Computed values

BiSbSe2Te, atomically thin sheet, bilayer, 180° twist, Se on top of Se
functional: r²SCAN+D3(BJ)
theoretical min. direct gap: 1.123 eV

Li2SeO3 in Cc, No. 9
functional: LDA
remark: doubtful
ΔEf: -1.82 eV atom⁻¹
lab value: Li2SeO3 (phase not stated): formation enthalpy = -1031.8 kJ/mol (298 K, solution calorimetry)

wurtzite GaAs in P63mc
functional: PBEsol
a-axis length: 3.989 Å
lattice parameter c: 6.577 Å
crystallographic density Dx: 5.299 g/cc
average nearest-neighbor distance ⟨dNN⟩: 2.448 Å
mean interatomic distance between gallium and its 4 nearest neighbouring atoms: 2.451 Å
lab value: a = 3.989, c = 6.564 Å (powder); GaAs (zincblende, F-43m): density = 5.32 g/cm³ (300 K)

Mn2FePdNi4 in P-4m2, 1 + 1 superlattice
functional: revPBE
magnetic moment: 1.47 μB/atom

YNbO4 in P2/c
functional: PBE
hole effective mass (harmonic mean over directions): 1.760 m0

3C-GaP
functional: HSE06@PBE
theoretical energy band gap: 2.30 eV
lab value: band gap = 2.3 eV (zinc-blende, indirect)

Li2AgSb in F-43m
functional: r2SCAN
V/N: 18.0 Å^3/atom
lab value: volume = 17.83 Å³/atom (diffraction)

SnZnTe2, atomically thin sheet
functional: r²SCAN+D3(BJ)
theoretical energy band gap: 1.17 eV